formula; symmetry; system; theory; remark; result; measured
vacancy-ordered double perovskite Cs2PtCl6; Fm-3m; +1.5% biaxial strain in the (001) plane; HSE06@PBE; -; calculated bandgap 3.41 eV; unstrained Cs2PtCl6 (Fm-3m): optical gap 2.16 eV (powder)
SrAl2ZrO6; R32; -; HSE06@PBE; -; calculated bandgap 5.41 eV; -
rocksalt InSb; Fm-3m; -; r²SCAN; -; "density of states N(E) averaged over approximately EF ± 0.2 eV 0.611 states/eV per atom; average band velocity magnitude at EF 9.804 10⁵ m/s"; -
ordered MoS0.75Se1.25; Pm; -; HSE06@PBE; -; calculated bandgap 1.19 eV; -
YLuTa2O8; C2; -; MACE-MPA-0 (machine-learned potential); without LO-TO splitting; highest-frequency Γ mode without LO–TO splitting 789 cm-1; -
ordered AlSe0.75S0.25; P3m1; at the lattice parameters of Ga4Se3S; r²SCAN+D3(BJ); -; calculated min. direct gap 2.437 eV; -
ordered W0.75Mo0.25O3; Pmm2; biaxially strained by +0.8% in the (001) plane; PBEsol; -; "unit cell dimension a 5.343 angstrom; cell length b 10.69 angstrom; lattice constant c 3.929 angstrom; crystallographic density Dx 6.211 g/cm^3; nearest-neighbor distance averaged over all atoms 1.826 angstrom; smallest first-neighbour distance of tungsten 1.758 angstrom"; -
baddeleyite-type HfO2; -; biaxially strained by -1.2% in the (001) plane; r²SCAN; doubtful; "hole effective mass mh* harmonically averaged over directions 2.734 m0; total energy per atom referenced to zero strain 4.794 meV per atom"; -
ordered PbHf0.5Zr0.5O3; I4mm; -; PBEsol; -; "lowest zone-centre optic mode frequency (negative when imaginary) -82.64 cm-1; relative permittivity εr (electronic contribution, averaged over directions) 6.167; isotropically averaged refractive index n(λ → ∞) 2.483; optical birefringence (extraordinary minus ordinary) -0.075"; -
zincblende BP; -; -; PBE; -; "Poisson's ratio from the Hill-averaged bulk and shear moduli 0.124; Vickers hardness HV from an empirical formula 24.49 GPa; speed of sound (longitudinal, polycrystalline) 11.31 km s⁻¹; transverse wave speed cT in a polycrystalline solid 7.410 km s⁻¹; Debye temperature derived from elastic moduli 1063 K"; Poisson's ratio 0.19, Knoop hardness 3200 kgf/mm² (100 g load), Debye temperature 985 K
TiSiO4; Cmmm; -; rigid-ion Morse (force field); -; "VRH shear modulus G 128.7 GPa; Young's modulus (Voigt–Reuss–Hill average) 332.8 GPa; Poisson's ratio from the Hill-averaged bulk and shear moduli 0.293; speed of sound (longitudinal, polycrystalline) 10.31 km s⁻¹; transverse wave speed cT in a polycrystalline solid 5.579 km s⁻¹; Debye temperature derived from elastic moduli 879.3 K"; -
HfZr3Ti2N6; Amm2; +3% biaxial strain in the (001) plane; r²SCAN; -; "unit cell dimension a 4.619 angstrom; cell length b 4.618 angstrom; lattice constant c 13.28 angstrom; crystallographic density Dx 7.411 g/cm^3; nearest-neighbor distance averaged over all atoms 2.158 angstrom; smallest first-neighbour distance of nitrogen 2.114 angstrom"; -